Cs2Rb3TlF6 in C2/m was studied in r2SCAN meta-GGA, where its mean Bader basin volume (Cs) equals 34.4 Å³, its mean Bader basin volume (Rb) equals 26.5 Å³, its mean Bader basin volume (Tl) equals 30.9 Å³ and its mean Bader basin volume (F) equals 17.7 Å³.
LiAgPuS3 in P2_1/m, no. 11 was studied in r2SCAN meta-GGA, where its calculated least direct gap equals 0.49 eV and its calculated band gap with spin-orbit coupling equals 0.25 eV.
Within r²SCAN+U+rVV10, Na2Mn2(C2O4)3·2H2O in P2_1/c, no. 14 is found to have a volume of 11.4 Å³/atom. Measurements on Na2Mn2(C2O4)3·2H2O (P21/c) find a volume of 11.80 Å³/atom (130 K, diffraction).
Within r²SCAN+rVV10, C16H14K2N6O5 in C2 is found to have a hole mass (along b) of 4.7 m_e.
Within r2SCAN meta-GGA, HfTiNbPt in P4mm, no. 99 is found to have an electrons per atom (filled shells, Pt 5d) of 8.9 and a band centre from the Fermi level (filled shells, Pt 5d) of -4.09 eV.
Cs3Er(PO4)2 in P-3m1, no. 164 was studied in r2SCAN meta-GGA, where its nearest neighbours (P–O) equals 1.53 Å, its nearest neighbours (Er–O) equals 2.23 Å and its nearest neighbours (Cs–O) equals 2.96 Å.
Within r²SCAN+U+rVV10, ZnMn3O7 in R-3, no. 148 is found to have an effective density of valence states at 300 K of 5.1e+20 per cm³, a distance to the next valence band of its spin of 0.01 eV and a distance to the valence top of the other spin of 0.30 eV.
Within r2SCAN meta-GGA, Li2Mg3Si2 in R3m, no. 160 is found to have a mean Bader basin volume (Li) of 3.8 Å³, a mean Bader basin volume (Mg) of 7.2 Å³ and a mean Bader basin volume (Si) of 49.3 Å³.
CsNa4Cu3Cl12 in Im-3, no. 204 was studied in r²SCAN+rVV10, where its magnetisation equals 0.017 T and its spin polarisation at Fermi level equals 33 %.
Within r²SCAN shifted to the HSE06 gap, TlPdGaF6 in P312, no. 149 is found to have a refractive index at long wavelengths of 1.59, an electronic permittivity of 2.53, a refractive index at 589 nm of 1.62, a birefringence at long wavelengths of 0.025, a birefringence at 589 nm of 0.027 and a Abbe number of 35.
Within r2SCAN meta-GGA, RuPtAl2 in P4/mmm, no. 123 (remark: metallic, and in good metals electrons carry most of the heat) is found to have an electronic thermal conductivity by Wiedemann Franz at 300 K of 240 W/(m K), a bulk over shear modulus of 1.79, a longitudinal sound speed of 6.01 km/s, a transverse sound speed of 3.40 km/s, a mean sound speed of 3.78 km/s, a Debye temperature of 472 K and a minimum lattice thermal conductivity of 1.3 W/(m K).
Rb2Ag2CaBr6 in C2/m was studied in r²SCAN+rVV10, where its energy above hull equals 68 meV/atom, its cohesive energy equals 3.20 eV/atom and its density equals 4.08 g/cm³.